TASK gives the bismuth indium oxide BiInO3 (space group Pmc21, #26) a calculated band gap of 3.60 eV. TASK gives Li2TlPO4 (space group I-42m) (-0.5% uniaxial strain along [100]) a calculated band gap of 5.35 eV. MS-PBEl gives ordered Cd0.2Hg0.4Zn0.4Se (space group R3m, #160) (biaxially strained by +1.2% in the (0001) plane) (remark: doubtful: the gap is so narrow that the bands may be crossed or inverted) a calculated band gap of 0.07 eV. HSEsol predicts that ZrSeH2 (space group R3m, #160) (using the ZrSH2 cell parameters) has a calculated band gap of 0.71 eV. DFT (PBEsol) gives ordered Mg0.5Zn0.5S0.25Se0.75 (space group P3m1, #156) a calculated band gap of 1.59 eV. DFT-LDA predicts that famatinite-type Cu3AsSe4 has a calculated band gap of 0.00 eV. When Cu3AsSe4 (I-42m) is measured, the band gap is 0.88 eV (298 K). WC predicts that SrCuSeF (space group P4/nmm, #129) (+2% strain along the [110] axis, no transverse cell relaxation) has a calculated band gap of 0.98 eV. As measured, SrCuSeF (P4/nmm) has a band gap of 2.8 eV (film, UV-vis-NIR optical transmission). DFT-LDA gives the Ta-Pt-Al compound TaPtAl (space group F-43m, #216) ([110] axis strained uniaxially by -2.4%) a calculated band gap of 0.16 eV. DFT (PBEsol) predicts that the magnesium tin selenide Mg3SnSe4 (space group Cmmm, #65) has a calculated band gap of 0.43 eV. hybrid DFT (HSE06) gives the Co-Cu-In compound CoCu2In2 (space group P3m1, #156) (under an applied pressure of 8 GPa) a calculated band gap of 0.00 eV. DFT (PBEsol) predicts that beta-Sn (+1.6% biaxial (100) strain at constant perpendicular cell length) has a calculated band gap of 0.00 eV. Experiment gives unstrained Sn (I41/amd) a band gap of 0 eV (a metal, no gap). rVV10 predicts that ordered TlI0.5Cl0.5 (space group Pm, #6) has a calculated band gap of 1.46 eV. TASK gives the Y-Zn-In compound Y2ZnIn (space group Fm-3m, #225) (biaxially strained by +1.5% in the (110) plane) a calculated band gap of 0.00 eV. DFT (PBEsol) gives Ba2LuAsO6 (space group Fm-3m, #225) a calculated band gap of 3.15 eV. RS-DDH+SOC gives the magnesium zinc oxide MgZn5O6 (space group C222, #21) a calculated band gap of 3.49 eV. SCAN predicts that GaAl2As2Bi (space group Cm) (on the lattice of GaAl2As2Sb) has a calculated band gap of 0.63 eV. DFT-LDA gives ordered Ga0.875Al0.125S (space group P3m1, #156) ([11-20] axis strained uniaxially by +1%) a calculated band gap of 1.21 eV. hybrid DFT (HSE06) predicts that the Mg-La-Ag compound MgLa2Ag (space group Fm-3m, #225) has a calculated band gap of 0.00 eV. AM05 predicts that the Al-Cu compound AlCu (space group P6/mmm, #191) ([1-100] axis strained uniaxially by +2.4%) has a calculated band gap of 0.00 eV. Experiment gives unstrained AlCu (C2/m) a band gap of 0 eV (metallic, no gap). DD-r²SCANH gives the mercury cadmium selenide HgCd2Se3 (space group Cc, #9) a calculated band gap of 1.04 eV. DFT (r2SCAN) gives ordered In0.5Al0.5Sb (space group P-4m2, #115) (biaxially strained by -1% in the (001) plane) a calculated band gap of 0.94 eV. hybrid DFT (HSE06) gives the sodium copper selenide NaCu3Se2 (space group P-3m1, #164) a calculated band gap of 2.00 eV. HISS+SOC gives ordered Mg0.2Zn0.8S0.8Se0.2 (space group Imm2, #44) a calculated band gap of 3.56 eV. r²SCANh predicts that ordered Hf0.5Zr0.5S2 (space group P2/m, #10) (-2.4% biaxial (001) strain at constant perpendicular cell length) has a calculated band gap of 1.47 eV. hybrid DFT (HSE06) predicts that Cd5S4Se (space group Cm) (+4.5% uniaxial strain along [010]) has a calculated band gap of 1.82 eV. DSH gives Cu2CdSiS2Se2 (space group Fmm2, #42) (under an applied pressure of 1 GPa) a calculated band gap of 2.41 eV. HISS predicts that the zirconium platinum arsenide Zr3Pt4As4 (space group I-42m, #121) (using the Zr3Pt4Sb4 cell parameters) has a calculated band gap of 0.93 eV. hybrid DFT (HSE06) predicts that the potassium silver oxide KAgO2 (space group Pmmm, #47) has a calculated band gap of 2.34 eV. hybrid DFT (HSE06) predicts that ordered Ta1.5Nb0.5MoC3 (space group P3m1, #156) has a calculated band gap of 0.00 eV. HISS gives Ga4PN2Sb (space group Pm, #6) a calculated band gap of 0.00 eV. DFT-LDA predicts that the vanadium niobium boride V4NbB4 (space group I4/m, #87) has a calculated band gap of 0.00 eV. PBEsol+DMFT predicts that TaMnIrTl (space group F-43m) has a calculated band gap of 0.00 eV.